First-principles data

Stillinger-Weber (force field) predicts that Cd4HgSe5 in P3m1 has a volume of 27.8 Å³/atom.
GGA-PBE predicts that wurtzite GaN in P6_3mc (+3.6% shear strain between [0001] and [11-20]) has a theoretical smallest direct gap of 1.620 eV. When unstrained GaN (hexagonal, P63mc) is measured, the band gap is 3.4 eV.
MACE-MPA-0 (machine-learned potential) predicts that NaLaSn2O6 in C2/m has a shear modulus (Hill average) of 27.20 GPa, a Young's modulus (Hill average) of 68.46 GPa, a Poisson's ratio (Hill average) of 0.259, a longitudinal speed of sound in a polycrystal of 4.263 km/s, a transverse speed of sound in a polycrystal of 2.433 km/s and an elastic Debye temperature of 307.7 K.
GGA-PBE predicts that Sn2GePb in Pm has a volume of 34.7 Å³/atom.
PET-OMat-S (machine-learned potential) predicts that Zn2AsBr in R3m (remark: doubtful: it relaxed to a cell whose proportions differ from the given one's by over 8%) has an elastic constant C44 of 12.46 GPa.
PET-OMAD-S (machine-learned potential) predicts that NbW in P2_1/m has a formation energy of -0.02 eV/atom.
GGA-PBE predicts that zinc-blende Si0.5Ge0.5 has a lattice constant a of 5.612 Å, a density of 3.784 g/cm³ and a mean distance to the nearest neighbour of 2.430 Å.
PBEsol+D3 gives BaB2S4 in Cc (-1.2% biaxial strain in the (100) plane) (remark: doubtful: the k-points may have missed a band edge, or a crossing of bands) an electron effective mass of 1.44 m_e.
PW91 predicts that KHfPBr2 in P-6m2 has a hole mass (harmonic mean over directions) of 1.217 m_e, a shear modulus (Hill average) of 8.76 GPa, a Young's modulus (Hill average) of 24.50 GPa, an elastic constant C11 of 57.82 GPa and an elastic constant C12 of 54.55 GPa.
PET-OMat-S (machine-learned potential) predicts that Mn3Ge in Pm-3m has an energy relative to the P63/mmc structure of -39.07 meV/atom.
GGA-PBEsol predicts that InAlPAs in R3m (+6.75% shear strain between [1-100] and [0001]) has a theoretical smallest direct gap of 0.516 eV.
GGA-PBE predicts that B2 MgAg in Pm-3m has a bulk modulus of 64 GPa. Experimentally, it has a bulk modulus of 64.8 GPa (beta', single crystal, 350 K, from single-crystal elastic constants).
RPBE predicts that Mn2BiCl in P-6m2 has a volume of 25.3 Å³/atom.
SevenNet-0 (machine-learned potential) predicts that Ga3V3N8 in P-6 has a formation energy of -0.46 eV/atom.
GW (G₀W₀@PBE) gives Sr2CaMoO6 in Fm-3m (at 1.5 GPa) a theoretical band gap of 3.46 eV. Experimentally, Sr2CaMoO6 (P21/c) at ambient pressure has a band gap of 2.7 eV (powder, diffuse reflectance).
r²SCAN predicts that Tl2MnI6O18 in R-3 has a magnetic moment of 0.11 μB/atom.